Calculated properties

cubic LaAlO3, (001)-plane biaxial strain: +1% by SevenNet-0 (machine-learned potential) -> mean atomic volume 11.2 Å^3/atom; vs lab value: unstrained LaAlO3 (Pm-3m): volume = 11.08 Å³/atom (diffraction)
C8H5NiS5 (P21), P = 6 GPa by HISS -> largest local spin magnetic moment μ_spin 0.603 μB